Computed values

According to PBE+D3(BJ), a sheet of WMo2S6 in Cm (2 layers) (remark: doubtful) has an ionization potential (IP) of 5.3 eV.
At the LDA level, a 2D form of tetradymite-type Sb₂SeTe₂ in R3̄m (layer number N = 1) shows an ionization potential (IP) of 5.2 eV.
At the PBEsol level, LaPd₂Ga₃ in P6/mmm shows an a of 5.397 angstrom and a c-axis length of 4.264 angstrom. Experimentally, it has a = 5.444, c = 4.276 Å (diffraction).
According to PBEsol, the PbAs₂O₆ (112̄0) surface in P3̄1m (slab thickness = 7.5 Å) has an EA of 4.4 eV.
According to PBEsol, a Pb-for-Sc substitution (site 2 of 2) in ordered Sc₀.₅Ga₀.₂₅Al₀.₂₅N in I4̄ (doped with 25% lead) (remark: doubtful) has a net spin magnetic moment per cell of 0.175 μ_B and a largest atomic spin magnetic moment of 0.027 μ_B.
At the LDA level, TiP-type ZrAs in P6₃/mmc shows a D(E) averaged from about 0.4 eV below to about 0.4 eV above EF of 0.366 states/eV per atom.
At the r2SCAN level, ordered PbSn₂S₁.₅Se₁.₅ in Pm (remark: doubtful: the k-points may have missed a band edge, or a crossing of bands) shows a theoretical gap between the highest occupied and lowest unoccupied levels of 0.077 eV.
At the SCAN level, a Pb-for-Al substitution (site 2 of 4) in InAl₂N₃ in P3m1 (doped with 25% lead) shows a theoretical gap between the highest occupied and lowest unoccupied levels of 0.000 eV.
According to r2SCAN, the Pb₄SnTe₅ (112̄0) surface in R3̄m (slab thickness = 9.1 Å) has a nearest-neighbor distance averaged over all atoms of 3.037 angstrom, a film thickness measured between the outermost atomic centers of 7.183 angstrom and a shortest interatomic distance of 2.962 angstrom.
At the HSEsol level, the HfGeO₄ (001) surface in P2/c (slab thickness = 7.4 Å) shows a theoretical energy gap of 4.3 eV.
According to PBE, the ordered Cd₀.₂Zn₀.₈S₀.₈Te₀.₂ (010) surface in R3m (slab thickness = 6.0 Å) has an EA of 3.8 eV.
At the r2SCAN+rVV10 level, the ordered Ta₀.₅Nb₀.₅P (010) surface in Cm (slab thickness = 5.0 Å) shows a WF of 4.8 eV.